| crystal | space group | theory | C33 [GPa] | C44 [GPa] | C66 [GPa] | expt. |
|---|---|---|---|---|---|---|
| cubic iron(II) chromite (FeCr<sub>2</sub>O<sub>4</sub>) | #227 | revPBE | 234 | 83.1 | 83.1 | C44 = 117 GPa (chromite, spinel, single crystal, 298 K) |
| hexagonal close-packed zirconium | - | vdW-DF-cx | 174 | 22.7 | 40.9 | C33 = 164.8 GPa (hcp, single crystal, 298 K), C44 = 32 GPa (single crystal, ultrasonic), C66 = 35.3 GPa (α, single crystal, 298 K) |
| cubic sodium iodide (NaI) | #225 | rVV10 | 38.2 | 7.4 | 7.4 | C44 = 7.42 GPa (NaCl type, single crystal, 298 K, adiabatic) |
| fluorite-type Ga<sub>2</sub>Au | - | vdW-DF-cx | 94.4 | 23.3 | 23.3 | - |
| cubic nickel (Ni) | #225 | rev-vdW-DF2 | 294 | 135 | 135 | C44 = 122 GPa (fcc, single crystal) |
| cubic elemental silver (Ag) | #225 | OFR2 | 141 | 48.7 | 48.7 | C44 = 46 GPa (fcc, single crystal) |
| PdCrO2 | R-3m | AM05 | 540 | 52.8 | 53.6 | - |
| β-HfB<sub>2</sub>O<sub>5</sub> | - | vdW-DF2 | 404 | 138 | 115 | - |
| rhombohedral cuprous chromite (CuCrO<sub>2</sub>) | #166 | rev-vdW-DF2 | 469 | 32.1 | 59.0 | C33 = 470 GPa (experimental value quoted from Aktas et al.) |
| perovskite YTiO3 | Pnma | PBE+D3 | 294 | 68.7 | 97.9 | - |
| Ca4GdO(BO3)3 | Cm | HSE06 hybrid DFT | 166 | 32.0 | 53.2 | - |
| Fe3Si | Fm-3m | DFT-LDA | 356 | 175 | 175 | C44 = 135 GPa (single crystal, 293 K, ultrasonic) |
| Ti2GaN | P63/mmc | r²SCAN0 | 336 | 137 | 140 | - |
| skutterudite iridium triarsenide | - | r²SCAN0 | 319 | 105 | 105 | - |
| cubic Y2O3 | Ia-3 | DFT (PBE) | 209 | 69.9 | 69.9 | C44 = 67 GPa (cubic, single crystal, 298 K) |
| c-hafnium(IV) nitride | - | optB86b-vdW | 454 | 136 | 136 | - |
| face-centered cubic gold | - | MS2 | 196 | 37.9 | 37.9 | C44 = 42.3 GPa (single crystal, 298 K) |
| reedmergnerite (NaSi<sub>3</sub>BO<sub>8</sub>) | - | vdW-DF3-opt2 | 117 | 56.3 | 37.3 | - |
| jadarite LiNaHSiB<sub>3</sub>O<sub>8</sub> | - | r²SCANh | 133 | 34.2 | 30.3 | - |
| ferroelectric sodium nitrite | - | optB86b-vdW | 69.3 | 14.0 | 8.4 | - |
| orthorhombic cesium tetrachlorocuprate(II) (Cs<sub>2</sub>CuCl<sub>4</sub>) | #62 | r²SCAN+U+rVV10 | 30.4 | 2.9 | 5.0 | - |
| wurtzite CdS | P63mc | r²SCAN+rVV10 | 93.8 | 13.9 | 15.0 | C33 = 93.8 GPa, C44 = 15 GPa (greenockite, 298 K), C66 = 16.3 GPa |
| spinel ZFO | - | PBE+U | 222 | 83.3 | 83.3 | C44 = 75.9 GPa (single crystal, 0 K, ultrasound velocity) |
| α-BiB3O6 | C2 | PBE+D3 | 123 | 14.1 | 69.4 | - |
| CsCl-type CoTi | - | LAK | 259 | 95.9 | 95.9 | C44 = 68 GPa (rectangular parallelepiped resonance) |
| cubic BiPdLa | #216 | PBE+D3 | 138 | 30.4 | 30.4 | - |
| tiemannite (mercuric selenide) | - | HSE06 hybrid DFT | 62.6 | 24.3 | 24.3 | C44 = 22.7 GPa (ultrasonic wave velocities) |
| rock-salt niobium(IV) carbide | #225 | MS2 | 711 | 179 | 179 | C44 = 150 GPa (rock salt, single crystal) |
| cubic strontium nitrate (Sr(NO<sub>3</sub>)<sub>2</sub>) | #205 | PBE+D3 | 43.1 | 16.8 | 16.8 | C44 = 15.9 GPa (293 K, ultrasonic) |
| hcp Co | P63/mmc | optB86b-vdW | 441 | 105 | 105 | C33 = 358 GPa (hcp, single crystal), C44 = 75.5 GPa (hcp, single crystal), C66 = 71 GPa (single crystal, ultrasound) |
| TbVO4 | I41/amd | r²SCAN0 | 350 | 52.6 | 17.3 | C66 = 13.1 GPa |
| cubic lithium iodide (LiI) | #225 | r2SCAN meta-GGA | 34.5 | 14.2 | 14.2 | C44 = 13.5 GPa (rock salt, single crystal) |